Calculated properties

SiGe7 (space group P-4m2, tetragonal) (-3% strain along the [110] axis, no transverse cell relaxation) was studied in HISS, where its calculated band gap equals 0.85 eV. Within PBEsol+DMFT, W4TiSc (space group F-43m, cubic) is found to have a calculated band gap of 0.00 eV. Within WC, AlGeO3 (space group P-31m) is found to have a calculated band gap of 3.34 eV. TiNiCuAl (space group P-6m2) (on the lattice of ZrNiCuAl) was studied in HISS, where its calculated band gap equals 0.00 eV. Within optB88-vdW, MoSeTe (space group P-3m1, trigonal) is found to have a calculated band gap of 0.00 eV. HgCl (space group I4/mmm) was studied in M06-SX, where its calculated band gap equals 4.00 eV. As measured, HgCl (I4/mmm) has a band gap of 3.5 eV. Within SCAN, TaInF6 (space group Fm-3m, cubic) is found to have a calculated band gap of 4.28 eV. antifluorite sodium selenide (space group Fm-3m, cubic) was studied in DFT (LDA), where its calculated band gap equals 2.02 eV. SrLaIr4 (space group F-43m) was studied in hybrid DFT (HSE06), where its calculated band gap equals 0.00 eV. Nb2LuLaO8 (space group Cm, monoclinic) was studied in HSEsol, where its calculated band gap equals 4.28 eV. PdRb2AsP (space group P21/m, monoclinic) (biaxial ε∥ = -2.4%, (001) plane) was studied in hybrid DFT (HSE06), where its calculated band gap equals 1.64 eV. Pt2HfSr (space group Cmmm, orthorhombic) was studied in hybrid DFT (HSE06), where its calculated band gap equals 0.00 eV. Within DD-r2SCANH, HgSr2I4 (space group R-3m, rhombohedral) is found to have a calculated band gap of 5.20 eV. BeHgS2 (space group Pmn21) was studied in DFT (LDA), where its calculated band gap equals 1.05 eV. Within LC-ωPBE, MgLi2I4 (space group C2/m, monoclinic) is found to have a calculated band gap of 9.02 eV. TaSrNO2 (space group P4mm, tetragonal) was studied in SCAN, where its calculated band gap equals 1.79 eV. Measurements on TaSrNO2 (tetragonal perovskite, I4/mcm) find a band gap of 2.1 eV (powder, diffuse reflectance). KCuTe (space group P-6m2) was studied in DFT (r2SCAN), where its calculated band gap equals 0.96 eV. CdCu2GeSeSTe2 (space group Cm, monoclinic) was studied in rev-vdW-DF2, where its calculated band gap equals 0.00 eV. PtK2Sb2 (space group Cmcm, orthorhombic) was studied in hybrid DFT (HSE06), where its calculated band gap equals 1.12 eV. beryllium sulfide (space group P42/mnm, tetragonal) was studied in N12, where its calculated band gap equals 3.40 eV. Measurements on BeS (F-43m) find a band gap of 5.5 eV. Within DFT (r2SCAN), In4CdP4Se (space group R3m, rhombohedral) is found to have a calculated band gap of 0.86 eV. orthorhombic CuGeO3 (space group Pmma) (+1% biaxial strain in the (001) plane, other dimensions held) was studied in rVV10 (remark: not the ground state; doubtful: the gap is so narrow that the bands may be crossed or inverted), where its calculated band gap equals 0.08 eV. When unstrained CuGeO3 (Pmma) is measured, the optical gap is 3.5 eV (roughly, at an unstated temperature, from the absorption edge). GaAl3S4Se2 (space group Cm, monoclinic) was studied in hybrid DFT (HSE06), where its calculated band gap equals 3.58 eV. Ta2Nb3C2N3 (space group P-6m2) (on the lattice of Ta2Mo3C2N3) was studied in PBEsol+SOC, where its calculated band gap equals 0.00 eV.